Computed values

| Crystal | Symmetry | Case | Functional | Remark | Result | experimental value |
|---|---|---|---|---|---|---|
| Sr2Co6Al3Ga | #187 | - | DFT-PBEsol | - | atomic volume 15.2 Å^3/atom | - |
| ScRuZn2 | I4/mmm | - | DFT-PBEsol | - | near-Fermi-level density of states (DOS, window half-width ≈ 0.2 eV) 0.359 states/eV per atom; average Fermi velocity 6.124 10⁵ m/s; shear modulus (VRH average) 51.62 GPa; Young's modulus E in the Hill approximation 137.9 GPa; second-order elastic constant C11 176.7 GPa; second-order elastic constant C12 137.1 GPa | - |
| BeP | #12 | - | DFT-r2SCAN | - | mean bond length between the Be site and its 8 nearest neighbours 2.460 Å | - |
| Sr3PCl3 | #221 | with the lattice vectors of Ca3PCl3 | DFT-PBEsol | - | calculated energy band gap 0.87 eV | - |
| BaSrZn2SiSn | #156 | - | DFT-r2SCAN | doubtful | ρph(300 K) in the ab plane 53.12 micro-ohm cm; c-axis electron-phonon resistivity at 300 K 382.9 micro-ohm cm; λep 0.257; electron mean free path λ (300 K) 7.615 nm | - |
| Cu3Al3SeS5 | #157 | - | DFT-PBEsol | - | enthalpy of formation -0.67 eV/atom | - |
| Pb3MgS3Se | #160 | - | DFT-PBEsol | - | harmonic average of the effective mass of holes over crystal directions 0.182 m0 | - |
| MgAuIn | F-43m | - | DFT (LDA) | - | second-order elastic constant C44 24.31 GPa; Poisson's ratio (Voigt–Reuss–Hill average) 0.370; polycrystalline P-wave velocity 3.589 km/s; transverse sound velocity vt of the polycrystalline aggregate 1.631 km/s; Debye temperature from elastic constants 197.3 K | - |
| CoAuCu | #156 | (11-20) biaxial strain, ε = +1% | MACE-MPA-0 (machine-learned potential) | - | atomic volume 14.2 Å^3/atom | - |
| La2AlSi | #38 | - | DFT-PBEsol | - | lowest zone-center optical phonon frequency (negative if imaginary) 89.13 cm⁻¹; λep 0.577; electron mean free path λ (300 K) 2.621 nm | - |
| La2SnSe4 | C2/m | on the lattice of Y2SnSe4 | DFT-r2SCAN | - | lowest zone-center optical phonon frequency (negative if imaginary) 50.83 cm⁻¹; average high-frequency dielectric constant 8.982; mean long-wavelength refractive index 2.997 | - |
| CuInSnTe4 | #82 | - | MACE-MPA-0 (machine-learned potential) | - | lowest zone-center optical phonon frequency (negative if imaginary) 49.77 cm⁻¹ | - |
| h-boron nitride | #194 | +1.5% uniaxial deformation along [1-100] | rVV10 | - | calculated minimum direct band gap 4.525 eV | BN (hexagonal (h-BN), P63/mmc): smallest direct gap = 6.45 eV (film, doped, 300 K, photocurrent excitation spectroscopy) |
| IrNiSi2 | Pmn21 | - | DFT-PBEsol | - | bulk elastic modulus 208 GPa | - |
| Al2CS | #115 | - | mBEEF | - | enthalpy of formation -0.70 eV/atom | - |
| TiNbB4 | #47 | superlattice with 1/1 periodicity | optPBE-vdW | - | atomic volume 9.0 Å^3/atom | - |
| In3BN2P2 | Pm | - | DFT-r2SCAN | - | mean first-shell distance at the In site 2.252 Å | - |
| HgZnS2 | Pna21 | +2% biaxial strain in the (001) plane, other dimensions held | Stillinger-Weber (force field) | without LO-TO splitting | maximum zone-center phonon frequency (no LO-TO splitting) 425 cm⁻¹ | - |
| ordered TlCl0.4Br0.6 | #12 | - | DFT-r2SCAN | - | εs 18.2 | - |
| Co2SbAsS2 | #4 | +2% uniaxial deformation along [001] | DFT-PBEsol | without LO-TO splitting | maximum zone-center phonon frequency (no LO-TO splitting) 380 cm⁻¹ | - |
| Ga3Al3TeSe2S3 | #157 | (0001) biaxial strain, ε = +2% | r2SCAN+D3(BJ) | - | strain perpendicular to the (0001) plane -1.505 % | - |
| Ba2FeH6 | #225 | - | DFT-PBEsol | - | atomic volume 13.1 Å^3/atom | - |
| RbBa2TlI6 | #146 | - | PET-OMAD-S+D3(BJ) (machine-learned potential) | doubtful: it relaxed to a cell whose proportions differ from the given one's by over 8% | enthalpy of formation -1.72 eV/atom | - |
| Ru2AuGa4 | #139 | - | DFT-HSE06 | - | near-Fermi-level density of states (DOS, window half-width ≈ 0.2 eV) 0.333 states/eV per atom; second-order elastic constant C11 170.3 GPa; second-order elastic constant C12 180.8 GPa; second-order elastic constant C13 115.9 GPa; second-order elastic constant C33 259.1 GPa; second-order elastic constant C44 77.00 GPa | - |
| spinel cadmium aluminate | #227 | +4.5% [110]/[001] shear strain | GW (G0W0@HSE06) | - | calculated energy band gap 5.11 eV | - |
| Ag4Au4Ge | #139 | - | BLYP | - | calculated energy band gap 0.00 eV | - |
| Cu3Ga | #139 | - | HSE12 | - | calculated energy band gap 0.00 eV | - |
| CdGePAs | R3m | - | PET-OMAD-S (machine-learned potential) | - | second-order elastic constant C44 20.41 GPa; Poisson's ratio (Voigt–Reuss–Hill average) 0.342; polycrystalline P-wave velocity 4.168 km/s; transverse sound velocity vt of the polycrystalline aggregate 2.042 km/s; Debye temperature from elastic constants 236.1 K | - |
| ordered Mg0.5Cd0.5Cu | #139 | with the lattice vectors of MgAgCu2 | HISS+SOC | - | near-Fermi-level density of states (DOS, window half-width ≈ 0.2 eV) 0.243 states/eV per atom; average Fermi velocity 13.39 10⁵ m/s | - |
| pyrite-type SiN2 | - | +1% uniaxial deformation along [110] | GFN1-xTB (tight binding) | - | E(ε) − E(0) 1.493 meV per atom; uniaxial tensile stress (negative in compression) 6.167 GPa | - |
| PdAu3 | #25 | - | SCAN | - | atomic volume 16.5 Å^3/atom | - |
| Au2SbCuIn2 | #115 | - | DFT-PBEsol | - | near-Fermi-level density of states (DOS, window half-width ≈ 0.2 eV) 0.322 states/eV per atom | - |